DFT results

PbZrO3 (Amm2), under biaxial strain of +2.4% in the (001) plane by GGA-PBE => a 4.263 angstrom, lattice constant b 6.067 angstrom, unit-cell parameter c 5.953 angstrom, mass per unit volume 7.473 g/cc, avg. NN distance r_NN 2.124 angstrom, minimum first-shell coordination distance d_min of Zr 2.039 angstrom [experiment: PbZrO3 (Amm2): a = 4.134, b = 5.89, c = 5.897 Å (diffraction, on the paper's own axes); unstrained PbZrO3 (Pbam): density 8.3 g/cm³]
Fe6Cd4SbO12 (Fmm2) by PBE+U => a 13.19 angstrom, lattice constant b 13.25 angstrom, unit-cell parameter c 9.513 angstrom
LaLuO3 (P-3m1), at 6 gigapascals by GGA-PBE => a 3.743 angstrom, unit-cell parameter c 11.51 angstrom, mass per unit volume 8.604 g/cc, avg. NN distance r_NN 2.295 angstrom, minimum first-shell coordination distance d_min of La 2.284 angstrom, distance from La to its farthest first-shell neighbor 2.658 angstrom
SnGeC2 (Cm), under biaxial strain of -0.5% in the (001) plane by r²SCAN => a 5.852 angstrom, lattice constant b 10.13 angstrom, unit-cell parameter c 5.569 angstrom, mass per unit volume 6.499 g/cc, avg. NN distance r_NN 2.022 angstrom, minimum first-shell coordination distance d_min of Ge 1.951 angstrom
Ta3Mo2C5 (Immm), under biaxial strain of +1% in the (100) plane by GGA-PBE => a 3.104 angstrom, lattice constant b 4.481 angstrom, unit-cell parameter c 15.89 angstrom, mass per unit volume 11.94 g/cc, avg. NN distance r_NN 2.216 angstrom, minimum first-shell coordination distance d_min of Ta 2.211 angstrom
La2Zn17 (R-3m) by GGA-PBE => a 9.132 angstrom, unit-cell parameter c 13.34 angstrom, mass per unit volume 7.187 g/cc, avg. NN distance r_NN 2.671 angstrom, minimum first-shell coordination distance d_min of La 3.178 angstrom, distance from La to its farthest first-shell neighbor 3.494 angstrom [experiment: a = 9.132, c = 13.334 Å (diffraction)]
TaNbV3Mn (R3m), under biaxial strain of +2% in the (0001) plane by GGA-PBE => a 5.143 angstrom, unit-cell parameter c 11.75 angstrom, mass per unit volume 8.909 g/cc, avg. NN distance r_NN 2.592 angstrom, minimum first-shell coordination distance d_min of Nb 2.862 angstrom, distance from Nb to its farthest first-shell neighbor 3.127 angstrom
WHfS4 (P-6m2), under biaxial strain of -1.6% in the (0001) plane by rev-vdW-DF2 => a 3.283 angstrom, unit-cell parameter c 12.37 angstrom, mass per unit volume 7.056 g/cc, avg. NN distance r_NN 2.471 angstrom, minimum first-shell coordination distance d_min of W 2.441 angstrom, distance from W to its farthest first-shell neighbor 2.441 angstrom
GaAl3O6 (R3), +1% uniaxial strain parallel to [0001] by GGA-PBEsol => a 4.825 angstrom, unit-cell parameter c 13.26 angstrom, mass per unit volume 4.595 g/cc, avg. NN distance r_NN 1.877 angstrom, minimum first-shell coordination distance d_min of Ga 1.914 angstrom, distance from Ga to its farthest first-shell neighbor 2.097 angstrom
VWN2 (Pmm2), at 10 gigapascals by GGA-PBEsol => a 2.727 angstrom, lattice constant b 2.775 angstrom, unit-cell parameter c 4.781 angstrom, mass per unit volume 12.06 g/cc, avg. NN distance r_NN 2.088 angstrom, minimum first-shell coordination distance d_min of W 2.108 angstrom
Pb2BiTaO6 (Fm-3m) by GGA-PBE => a 8.590 angstrom, mass per unit volume 9.433 g/cc, avg. NN distance r_NN 2.230 angstrom
NaCrGa4O8 (Pmna) by PBE+U => a 6.044 angstrom, lattice constant b 5.968 angstrom, unit-cell parameter c 8.380 angstrom
BaSrMnSnO6 (P3m1) by GGA-PBE => a 5.789 angstrom, unit-cell parameter c 5.266 angstrom, mass per unit volume 5.373 g/cc, avg. NN distance r_NN 2.111 angstrom
PbCdTe2 (R-3m), under biaxial strain of -0.5% in the (0001) plane by GGA-PBE => a 4.458 angstrom, unit-cell parameter c 21.98 angstrom, mass per unit volume 7.568 g/cc, avg. NN distance r_NN 3.115 angstrom, minimum first-shell coordination distance d_min of Pb 3.256 angstrom, distance from Pb to its farthest first-shell neighbor 3.256 angstrom
Hf3ZrS8 (C2/m), under biaxial strain of +1.5% in the (100) plane by PBE+D3(BJ) => a 23.70 angstrom, lattice constant b 3.665 angstrom, unit-cell parameter c 6.339 angstrom, mass per unit volume 5.528 g/cc, avg. NN distance r_NN 2.548 angstrom, minimum first-shell coordination distance d_min of S 2.543 angstrom
scheelite HfGeO4 by GGA-PBE => a 4.889 angstrom, unit-cell parameter c 10.59 angstrom, mass per unit volume 8.269 g/cc, avg. NN distance r_NN 1.851 angstrom [experiment: a = 4.862 Å (scheelite, X-ray diffraction)]
Sn3Pb3C4Ge2 (P3m1), at 4.5 gigapascals by rev-vdW-DF2 => a 3.821 angstrom, unit-cell parameter c 19.44 angstrom, mass per unit volume 7.911 g/cc, avg. NN distance r_NN 2.274 angstrom, minimum first-shell coordination distance d_min of Ge 2.527 angstrom, distance from Ge to its farthest first-shell neighbor 2.712 angstrom
In2Ga2Sb3P (R3m), +4.5% uniaxial strain parallel to [11-20] by GGA-PBE => a 4.449 angstrom, unit-cell parameter c 42.66 angstrom, mass per unit volume 5.067 g/cc, avg. NN distance r_NN 2.631 angstrom, minimum first-shell coordination distance d_min of In 2.663 angstrom, distance from In to its farthest first-shell neighbor 2.888 angstrom
InGaPAs (P3m1) by GGA-PBEsol => a 4.056 angstrom, unit-cell parameter c 6.743 angstrom, mass per unit volume 5.021 g/cc, avg. NN distance r_NN 2.472 angstrom, minimum first-shell coordination distance d_min of As 2.450 angstrom, distance from As to its farthest first-shell neighbor 2.563 angstrom
Li2Ni3NbO8 (P63mc), -3% biaxial strain in the (0001) plane by GGA-PBE => a 5.646 angstrom, unit-cell parameter c 9.805 angstrom, mass per unit volume 5.042 g/cc, avg. NN distance r_NN 1.869 angstrom, minimum first-shell coordination distance d_min of Ni 1.859 angstrom, distance from Ni to its farthest first-shell neighbor 2.035 angstrom
NaAg3S2 (Fd-3m) by DFT-LDA => a 12.03 angstrom, mass per unit volume 6.272 g/cc, avg. NN distance r_NN 2.493 angstrom [experiment: a = 12.358 Å (diffraction)]
SiC (Cm) by GGA-PBE => a 11.00 angstrom, lattice constant b 2.807 angstrom, unit-cell parameter c 4.549 angstrom, mass per unit volume 3.124 g/cc, avg. NN distance r_NN 1.754 angstrom, lattice angle β of the conventional cell 114.4 ° [experiment: SiC (phase not stated): density 3.2 g/cm³ (fiber)]
Sr2HfTiO6 (P4/m), under biaxial strain of +1.5% in the (001) plane by GGA-PBE => a 5.752 angstrom, unit-cell parameter c 4.050 angstrom, mass per unit volume 6.166 g/cc, avg. NN distance r_NN 2.147 angstrom, minimum first-shell coordination distance d_min of Hf 2.025 angstrom, distance from Hf to its farthest first-shell neighbor 2.098 angstrom
Eu5Si2Bi2 (Cmce) by PBE+U => a 16.60 angstrom, lattice constant b 8.539 angstrom, unit-cell parameter c 8.350 angstrom
Pt3NiO4 (R-3) by PBE+U => a 8.072 angstrom, unit-cell parameter c 10.05 angstrom
InGaAl2P4 (P-42m), -2.4% uniaxial strain parallel to [001] by GGA-PBE => a 5.666 angstrom, unit-cell parameter c 5.466 angstrom, mass per unit volume 3.429 g/cc, avg. NN distance r_NN 2.408 angstrom, minimum first-shell coordination distance d_min of In 2.532 angstrom, distance from In to its farthest first-shell neighbor 2.532 angstrom
InGa3Al2As6 (P3m1) by r²SCAN => a 4.046 angstrom, unit-cell parameter c 20.06 angstrom, mass per unit volume 4.832 g/cc, avg. NN distance r_NN 2.472 angstrom, minimum first-shell coordination distance d_min of In 2.563 angstrom, distance from In to its farthest first-shell neighbor 2.637 angstrom
VNbO4 (Cmmm), -0.5% biaxial strain in the (001) plane by GGA-PBEsol => a 6.538 angstrom, lattice constant b 6.629 angstrom, unit-cell parameter c 2.975 angstrom, mass per unit volume 5.353 g/cc, avg. NN distance r_NN 1.975 angstrom, minimum first-shell coordination distance d_min of Nb 1.979 angstrom
TiMn5Sn2 (Amm2), under biaxial strain of +1.5% in the (100) plane by GGA-PBE (remark: doubtful) => a 4.344 angstrom, lattice constant b 5.811 angstrom, unit-cell parameter c 9.460 angstrom, mass per unit volume 7.787 g/cc, avg. NN distance r_NN 2.555 angstrom, minimum first-shell coordination distance d_min of Ti 2.488 angstrom
WMo3Te8 (Imm2), -1.2% uniaxial strain parallel to [010] by rev-vdW-DF2 => a 3.539 angstrom, lattice constant b 27.80 angstrom, unit-cell parameter c 6.129 angstrom, mass per unit volume 8.221 g/cc, avg. NN distance r_NN 2.731 angstrom, minimum first-shell coordination distance d_min of W 2.732 angstrom
orthorhombic perovskite SrHfO3 (Pnma), under biaxial strain of +3.6% in the (001) plane by GGA-PBEsol => a 5.988 angstrom, lattice constant b 8.419 angstrom, unit-cell parameter c 5.578 angstrom, mass per unit volume 7.419 g/cc, avg. NN distance r_NN 2.185 angstrom, minimum first-shell coordination distance d_min of O 2.084 angstrom [experiment: SrHfO3 (perovskite, Pnma): a = 4.069 Å (pseudocubic one-formula cell, on the paper's own axes); unstrained SrHfO3 (orthorhombic perovskite, Pnma): density 7.6 g/cm³]
Gd2RhGa8 (P4/mmm) by PBE+U => a 4.341 angstrom, unit-cell parameter c 11.24 angstrom